{"compound": "ordered Cs1.5Rb0.5LiP", "space_group": "Pm, #6", "method": "DFT-HSE06", "remark": "without LO-TO splitting", "top optical phonon [cm⁻¹]": 502}
{"compound": "Cu2SnS3", "space_group": "Imm2", "system": "+2% biaxial strain in the (001) plane, other dimensions held", "method": "DFT-PBEsol", "remark": "without LO-TO splitting", "top optical phonon [cm⁻¹]": 321}
{"compound": "Li2MgCl2Br2", "space_group": "Cmmm", "method": "DFT-PBEsol", "remark": "without LO-TO splitting", "top optical phonon [cm⁻¹]": 353}
{"compound": "Ta3Ge2Sn", "space_group": "P3m1, #156", "method": "DFT-PBEsol", "remark": "without LO-TO splitting", "top optical phonon [cm⁻¹]": 221}
{"compound": "ordered NbTe0.5Se1.5", "space_group": "P3m1, #156", "method": "r2SCAN+D3(BJ)", "remark": "without LO-TO splitting", "top optical phonon [cm⁻¹]": 293}
{"compound": "BeCd5Te6", "space_group": "R3, #146", "method": "DFT-r2SCAN", "remark": "without LO-TO splitting", "top optical phonon [cm⁻¹]": 382}
{"compound": "CaCuCN", "space_group": "P4/nmm, #129", "method": "DFT-PBEsol", "remark": "without LO-TO splitting", "top optical phonon [cm⁻¹]": 1352}
{"compound": "AlBN2", "space_group": "P-4m2, #115", "system": "at 5 GPa", "method": "DFT-PBEsol", "remark": "without LO-TO splitting", "top optical phonon [cm⁻¹]": 955}
{"compound": "SrHfPt2", "space_group": "P4/mmm, #123", "method": "HISS", "remark": "without LO-TO splitting", "top optical phonon [cm⁻¹]": 155}
{"compound": "MgIn2SnN4", "space_group": "I-42m, #121", "method": "DFT-r2SCAN", "remark": "without LO-TO splitting", "top optical phonon [cm⁻¹]": 628}
{"compound": "ordered Sn0.1Ge0.3Si0.6", "space_group": "Imm2, #44", "method": "PET-OMAD-S (machine-learned potential)", "remark": "without LO-TO splitting", "top optical phonon [cm⁻¹]": 475}
{"compound": "Sn2PbSi", "space_group": "P-6m2", "system": "-3% uniaxial strain along [0001]", "method": "DFT-PBEsol", "remark": "without LO-TO splitting", "top optical phonon [cm⁻¹]": 412}
{"compound": "Rb5AgC2O6F2", "space_group": "Pm, #6", "method": "SevenNet-l3i5 (machine-learned potential)", "remark": "without LO-TO splitting", "top optical phonon [cm⁻¹]": 1406}
{"compound": "Ag5Sn", "space_group": "P-62m", "system": "+2% biaxial strain in the (0001) plane, other dimensions held", "method": "DFT-r2SCAN", "remark": "without LO-TO splitting", "top optical phonon [cm⁻¹]": 143}
{"compound": "Ir3CuAl4", "space_group": "P4/mmm, #123", "method": "DFT-PBEsol", "remark": "without LO-TO splitting", "top optical phonon [cm⁻¹]": 421}
{"compound": "Pd2CuAu", "space_group": "P4/mmm", "method": "PET-OMat-S (machine-learned potential)", "remark": "without LO-TO splitting", "top optical phonon [cm⁻¹]": 213}
{"compound": "Ag3Tl2BiO6", "space_group": "C2/m, #12", "system": "+1.6% biaxial strain in the (100) plane", "method": "PET-OMAD-S (machine-learned potential)", "remark": "without LO-TO splitting", "top optical phonon [cm⁻¹]": 522}
{"compound": "2H-niobium disulfide", "system": "+2% uniaxial strain along [11-20]", "method": "rVV10", "remark": "without LO-TO splitting", "top optical phonon [cm⁻¹]": 379, "expt.": "unstrained NbS2 (3-layer polytype, R3m): highest zone-centre phonon 450 cm⁻¹ (Raman spectroscopy)"}
{"compound": "YClBr2", "space_group": "C2/m, #12", "system": "+2.25% biaxial strain in the (001) plane", "method": "DFT (LDA)", "remark": "without LO-TO splitting", "top optical phonon [cm⁻¹]": 263}
{"compound": "TaIrSi2", "space_group": "Pmc2_1, #26", "method": "DFT-PBEsol", "remark": "without LO-TO splitting", "top optical phonon [cm⁻¹]": 488}
{"compound": "ordered Rb2NaAs0.5P0.5", "space_group": "P-6m2, #187", "method": "DFT-r2SCAN", "remark": "without LO-TO splitting", "top optical phonon [cm⁻¹]": 164}
{"compound": "SnHfO3", "space_group": "R3m, #160", "method": "PET-MAD-S 1.6+D3(BJ) (machine-learned potential)", "remark": "without LO-TO splitting", "top optical phonon [cm⁻¹]": 596}
{"compound": "Pb3SeTe2", "space_group": "Immm", "system": "on the lattice of Ba3SeTe2", "method": "PET-MAD-S 1.6 (machine-learned potential)", "remark": "without LO-TO splitting", "top optical phonon [cm⁻¹]": 74}
{"compound": "anti-CdI2-type dititanium oxide", "space_group": "P-3m1, #164", "system": "+2% uniaxial strain along [1-100]", "method": "GFN1-xTB (tight binding)", "remark": "without LO-TO splitting", "top optical phonon [cm⁻¹]": 342}
{"compound": "InSnAs", "space_group": "F-43m, #216", "method": "DFT-HSE06", "remark": "doubtful; without LO-TO splitting", "top optical phonon [cm⁻¹]": 82}
{"compound": "CdHgZnS3", "space_group": "P3m1, #156", "method": "DFT-PBEsol", "remark": "without LO-TO splitting", "top optical phonon [cm⁻¹]": 321}
{"compound": "Ag2CuAsTe4", "space_group": "I-4, #82", "method": "DFT-PBEsol", "remark": "without LO-TO splitting", "top optical phonon [cm⁻¹]": 191}
{"compound": "CdHg5S4Te2", "space_group": "P3m1, #156", "system": "+2% uniaxial strain along [11-20]", "method": "DFT-r2SCAN", "remark": "without LO-TO splitting", "top optical phonon [cm⁻¹]": 272}
{"compound": "Ba2Ag5AsSe5S", "space_group": "Cm", "method": "DFT-r2SCAN", "remark": "without LO-TO splitting", "top optical phonon [cm⁻¹]": 246}
{"compound": "Ge3Sn6C", "space_group": "R3m, #160", "system": "at 3 GPa", "method": "DFT-PBEsol", "remark": "without LO-TO splitting", "top optical phonon [cm⁻¹]": 536}
{"compound": "Ag3TiF7", "space_group": "Cm, #8", "method": "LC-ωPBE", "remark": "without LO-TO splitting", "top optical phonon [cm⁻¹]": 576}
{"compound": "Zr4NiCu", "space_group": "Cmmm", "system": "on the lattice of Zr4PdCu", "method": "MACE-MPA-0 (machine-learned potential)", "remark": "without LO-TO splitting", "top optical phonon [cm⁻¹]": 191}